Computed values

At the WC level, IrRuSi4 (R-3m, rhombohedral) shows a computed bandgap energy of 0.0 eV.
At the SCAN level, ReWSe2Te2 (P3m1, trigonal) shows a computed bandgap energy of 0.0 eV.
At the HSE06@PBE level, KI (Fm-3m) (-0.5% uniaxial strain along [110]) shows a computed bandgap energy of 4.9 eV. Measurements on unstrained KI (B1 (NaCl-type), Fm-3m) find a band gap of 6.2 eV.
At the HSE06 level, ordered Mg0.2Hg0.8S (I-4, tetragonal) (uniaxially strained by -1.5% along [110]) shows a computed bandgap energy of 1.1 eV.
At the HSE06@PBE level, w-BN (P63mc) (+2.4% uniaxial strain along [1-100]) shows a computed bandgap energy of 6.6 eV. Measurements on unstrained BN (hexagonal layered, P63/mmc) find a band gap of 6.08 eV (two-photon excitation spectroscopy).
At the PBE+D3(BJ) level, Mg3Zn2O5 (I4/mmm) shows a computed bandgap energy of 2.2 eV.
At the rSCAN level, TiMn2 (P63/mmc) (-1.5% biaxial strain in the (0001) plane) shows a computed bandgap energy of 0.0 eV.
At the r2SCAN+D3(BJ) level, MoWSe4 (P-3m1) shows a computed bandgap energy of 1.0 eV. Experiment gives Mo0.5W0.5Se2 (monolayer, P63/mmc) an optical gap of 1.65 eV (monolayer, 12 K, photoluminescence).
At the PBE level, a nanosheet of Sc2Se2Te (biaxial in-plane strain ε = +1.5%) shows a computed bandgap energy of 0.7 eV.
At the PBEsol level, HfWO5 (I4mm) (at 6 GPa) shows a computed bandgap energy of 1.6 eV.
According to LDA, Li2GeO3 (Cmc21) has a computed bandgap energy of 3.7 eV. In experiments on it, the optical gap is 6.0 eV.
At the LAK level, Hf8O13 (R-3, rhombohedral) (-1.6% (10-10) biaxial strain) shows a computed bandgap energy of 0.9 eV.
According to PBE+D3, ordered Hg0.2Zn0.8Se0.8Te0.2 (Imm2, orthorhombic) (+2.4% (001) biaxial strain) has a computed bandgap energy of 0.4 eV.
According to PBE+D3(BJ), HfSSe (C2/m, monoclinic) has a computed bandgap energy of 0.4 eV.
At the HSE06@PBE level, ordered In0.5Al0.5BN2 (Pm, monoclinic) shows a computed bandgap energy of 2.2 eV.
According to HSE06@PBE, ordered Al0.5In0.5Sb (P-4m2, tetragonal) has a computed bandgap energy of 1.3 eV.
According to GW (G0W0 from PBE), B1 BaSe ((001)-plane biaxial strain: +1.5%, cell clamped out of plane) has a computed bandgap energy of 3.1 eV. When unstrained BaSe (Fm-3m) is measured, the band gap is 3.7 eV.
At the HSE06 level, Cs2GeI6 (Fm-3m) (-1.2% uniaxial strain along [110]) (remark: doubtful: the step to a band edge, which was taken from another method's bands, may not hold here) shows a computed bandgap energy of 0.0 eV.
According to HSE06, a nanosheet of Zr3S4Se2 has a computed bandgap energy of 1.4 eV.
According to PBEsol, ordered HfSi0.875Ge0.125 (C2/m, monoclinic) has a computed bandgap energy of 0.0 eV.
At the HSE06 level, Sn2LaKO6 (P4/mmm, tetragonal) (+0.8% (001) biaxial strain) shows a computed bandgap energy of 3.0 eV.
At the GW (G0W0 from PBEsol) level, CsCl-type CsI shows a computed bandgap energy of 5.6 eV. When it is measured, the band gap is 6.2 eV.
At the PBE level, Cd2Au3 (C2/m, monoclinic) (uniaxially strained by -0.5% along [010]) shows a computed bandgap energy of 0.0 eV.
According to PBE, CrVO4-type VFeO4 (applied [001]–[010] shear of +0.75%) (remark: not the ground state; doubtful: the gap is so narrow that the bands may be crossed or inverted) has a computed bandgap energy of 0.0 eV. In experiments on unstrained VFeO4 (P-1), the optical gap is 2.1 eV.
At the AM05 level, MnS2 (Pnnm, orthorhombic) (uniaxially strained by -0.75% along [100]) shows a computed bandgap energy of 0.0 eV. In experiments on unstrained MnS2 (Pa-3), the band gap is 2.0 eV (approximate value quoted from Zhou et al.).
According to PBE, HfS2 (P42/nmc, tetragonal) has a computed bandgap energy of 0.7 eV. Measurements on HfS2 (CdI2-type layered hexagonal, P-3m1) find a band gap of 2.01 eV (single crystal, 300 K, optical absorption).
According to PBEsol, ordered InAs0.25P0.75 (Cc, monoclinic) (remark: doubtful: the gap is so narrow that the bands may be crossed or inverted) has a computed bandgap energy of 0.1 eV.
At the HSE06@PBE level, LaTaO4 (P-4m2) shows a computed bandgap energy of 3.9 eV.
According to PBE, RhCo3 (R-3m, rhombohedral) has a computed bandgap energy of 0.0 eV.
At the HSE06 level, SnO2 (Fd-3m) shows a computed bandgap energy of 3.7 eV. Experimentally, SnO2 (P42/mnm) has a band gap of 3.59 eV.
At the rev-vdW-DF2 level, ordered GeSe0.75Te0.25 (Pm, monoclinic) (-1.2% (001) biaxial strain) shows a computed bandgap energy of 0.2 eV.
According to r2SCAN, WAs2 (I4/mmm, tetragonal) has a computed bandgap energy of 0.0 eV.